YPd2Sb2 (space group P4/nmm)
functional: PET-MAD-S 1.6 (machine-learned potential)
V/N: 22 Å³/atom

NiAgCu2 (space group P-3m1)
functional: DFT-LDA
theoretical band gap: 0.0 eV

Pb4S3Se(11-20) surface (space group R-3m), 10.7 Å thin film
functional: PBE+rVV10L
ionisation energy: 4.5 eV

LaAlO3 (space group Imma), neutral La vacancy, 40-atom cell
functional: DFT (PBEsol)
remark: doubtful: the moment doesn't fit the electron count, so bands are partly filled on this k-mesh
theoretical max. energy gap near EF: 3.984 eV
theoretical occupied-unoccupied gap: 0.000 eV
experimental value: undoped LaAlO3 (perovskite): band gap = 5.6 eV (d-state bandgap)

Li3P (lithium phosphide) (space group P6/mmm)
functional: PET-OMAD-S+D3(BJ) (machine-learned potential)
V/N: 18 Å³/atom
experimental value: Li3P (P63/mmc): volume = 14.63 Å³/atom (167 K, diffraction)

W2B (tungsten boride) (space group I4/mcm), point defect H_i⁰, 24-atom supercell, B-rich conditions
functional: DFT (PBEsol)
E_form: 0.6 eV

sulvanite-type Cu3TaSe4
functional: rSCAN
remark: doubtful: it includes the strain energy of another functional's geometry
ΔEf: -0.6 eV per atom

NaCuO2 (space group C2/m)
functional: PBE+U
theoretical band gap: 0.7 eV

2H-BaCoO3, point defect V_Co⁰, 30-atom supercell
functional: r2SCAN meta-GGA
average outward relaxation of the first-neighbor shell around the defect: 0.159 Å
largest displacement magnitude among host-lattice atoms: 0.230 Å

Al3As2Sb (space group I-4m2)
functional: DFT (PBEsol)
remark: doubtful
static dielectric constant: 12

CuCrS2 (copper chromium sulfide) (space group R3m)
functional: r2SCAN meta-GGA
largest local magnetic moment (spin contribution): 2.997 μB
experimental value: ordered moment = 2.37 μB (for Cr, by neutron diffraction)

AlSb (aluminum antimonide) (space group P3m1), point defect V_Al⁰, +1% biaxial strain in the (0001) plane, 36-atom supercell
functional: PBE+D3
remark: doubtful
total spin magnetic moment of the cell: 0.000 μB
largest local magnetic moment (spin contribution): 0.000 μB

LiSrAlIn2P4 (space group P-42m)
functional: HSE06@PBE
theoretical band gap: 1.3 eV

NiAl7 intermetallic (space group P-6m2)
functional: EAM (force field)
remark: doubtful: it relaxed to a cell whose proportions differ from the given one's by over 8%
lowest optical phonon frequency at Γ (imaginary shown as negative): 41.70 cm-1

rhombohedral Sb (space group R-3m)
functional: LDA (VWN)
remark: doubtful
electronic density of states near the Fermi level (within about 0.2 eV): 0.068 states/eV per atom

LiAgF4 (lithium silver fluoride) (space group P2_1/c), (001) facet, 4.0 Å thin film
functional: HSE06@PBE
theoretical direct gap Eg,dir: 3.755 eV